Calculated properties

Experimentally, OsS2 (Pa-3) has a formation enthalpy of -34.9 kcal/mol (298 K). rev-vdW-DF2 predicts that pyrite-type OsS2 (Pa-3) has a heat of formation of -0.47 eV per atom. Experiment gives Ba3Bi2TeO9 (P-3c1) a = 6.183, c = 14.864 Å (diffraction). DFT (PBE) predicts that Ba3Bi2TeO9 (P-3c1) has a length of lattice vector a of 6.260 angstrom and a c lattice constant of 15.005 angstrom. In experiments on CaF2 (Fm-3m), the highest zone-centre phonon is 323 cm⁻¹ (fluorite, single crystal, 300 K, Raman spectroscopy). DFT (PBEsol) gives CaF2 (Fm-3m) (remark: without LO-TO splitting) a highest phonon wavenumber at q = 0 (without LO–TO splitting) of 319 cm⁻¹. HSE06+D3 gives orthorhombic Co₂Si (remark: in its own antiferromagnetic order) a net magnetization of 0.00 μB per atom. As measured, NiF2 (P42/mnm) has a volume of 11.12 Å³/atom (diffraction). DFT (PBEsol) predicts that rutile-type NiF₂ has a V/N of 10.9 Å³/atom. r²SCANh predicts that β-K₂CrO₄ has a computed band gap E_g of 4.28 eV. In experiments on ZrW2O8 (P213), the C44 is 26.2 GPa (alpha, cubic, single crystal, 300 K, pulse-echo ultrasound). revPBE+D3 gives cubic ZrW₂O₈ (P2₁3, cubic) (remark: D3 may have made this false) a stiffness matrix element C33 of 131 GPa, a stiffness matrix element C44 of 25.1 GPa and a stiffness matrix element C66 of 25.1 GPa. In experiments on BiFeO3 (R3c), a = 5.58, c = 13.857 Å (powder X-ray diffraction). vdW-DF3-opt2 gives rhombohedral BiFeO₃ (R3c, rhombohedral) a length of lattice vector a of 5.578 angstrom and a c lattice constant of 13.720 angstrom. In the lab, IrSi (Pnma) shows a formation enthalpy of -128 kJ/mol, or -0.661 eV/atom (298 K). PET-OMATPES (a learned potential that was trained on r²SCAN), at its own relaxed structure and not DFT's predicts that orthorhombic IrSi has a heat of formation of -0.72 eV per atom. Experimentally, CsAuCl3 (I4/mmm) has a volume of 30.49 Å³/atom (diffraction). BLYP gives tetragonal CsAuCl₃ perovskite a V/N of 36.4 Å³/atom. In experiments on AlAs (F-43m), the C44 is 59.5 GPa (zinc blende, 300 K). r²SCAN+rVV10 predicts that cubic AlAs has a stiffness matrix element C33 of 118 GPa, a stiffness matrix element C44 of 58.2 GPa and a stiffness matrix element C66 of 58.2 GPa. In the lab, Ni3S4 (Fd-3m) shows a = 9.489 Å (spinel). PBE+D3 gives spinel Ni₃S₄ (remark: D3 may have made this false) a length of lattice vector a of 9.371 angstrom.